crystal  symmetry  theory  volume [Å³ per atom]  experiment
Mg2SeI2  P-3m1, #164  rVV10  29  -
CrN2  P-6m2, #187  MACE-MPA-0+D3(BJ) (machine-learned potential)  8  -
NbPt2Se3Te3  Cm, #8  rev-vdW-DF2  25  -
KBaMo6Te6  P-6, #174  r2SCAN+SOC  27  -
Pb5SnSeS5  Pm, #6  HSE06  27  -
Sc4Ni2ZnGa  R-3m  PET-OMat-S (machine-learned potential)  17  -
MgZn3Cd2S2Se4  Cm, #8  r²SCAN  24  -
SrMg5O6  C2/m, #12  GGA-PBEsol  11  -
HfRuSi  Pnma  r2SCAN+SOC  16  -
Ag3Al5  P4/mmm  GGA-PBEsol  16  -
GaAlSTe2  Cc, #9  r²SCAN  29  -
Pt2Pd3Cu  P4/mmm, #123  GGA-PBEsol  14  -
NaBa2O6At  Fm-3m, #225  GGA-PBEsol  15  -
W2Mo2Co  P1, #1  r²SCAN  15  -
InGa3As4  Pm-3m  GFN1-xTB (tight binding)  19  -
CrRh5  Amm2  r²SCAN  13  -
Ba3SrPt4Te4  C2/m, #12  HSE06  28  -
ZrTiPt10  C2/m  GGA-PBEsol  15  -
Pd2Se3  Cmcm  PET-OMAD-S+D3(BJ) (machine-learned potential)  20  -
TlIn4I5  Immm, #71  MACE-MPA-0 (machine-learned potential)  44  -
Li2CuTaTe4  P-42m  LDA  29  -
CsRb3Ag2PAs  Pm, #6  r²SCAN  33  -
Y6PbGeC2  Fm-3m, #225  WC  22  -
Ba2SrLu4O9  R32, #155  SevenNet-l3i5 (machine-learned potential)  16  -
LaY4Se5  R-3m, #166  r2SCAN+D3(BJ)  24  -
YZnGa3  I4mm  PET-OMAD-S (machine-learned potential)  18  -
V3C  Pnma, #62  r²SCAN  11  -
Mg2Sc2Pd  I4/mmm, #139  SevenNet-l3i5 (machine-learned potential)  22  -
Ca5MgTeS5  Cm, #8  r²SCAN  24  -
Cu4ZrS4  I-42m, #121  MACE-MPA-0 (machine-learned potential)  19  -
Cd2ZnHg3S3Se3  Cm, #8  r²SCAN  26  -
α-Zr2N2S  -  r2SCAN+SOC  15  volume = 14.43 Å³/atom (diffraction)